Computed values

Formula & Method & Mean atomic volume [A^3/atom] & measured \\
\hline
alpha-iron & DFT (LDA) & 10.5 & volume 11.64 Å³/atom (10 K, diffraction) \\